C34H16 (P21/c): theory against experiment

Volume: calculated: HSE06+D3 9.329 Å³/atom; r2SCAN+rVV10 8.95 Å³/atom; rVV10 9.071 Å³/atom; r2SCAN+D3(BJ) 8.994 Å³/atom | measured: 9.23 Å³/atom (100 K, diffraction)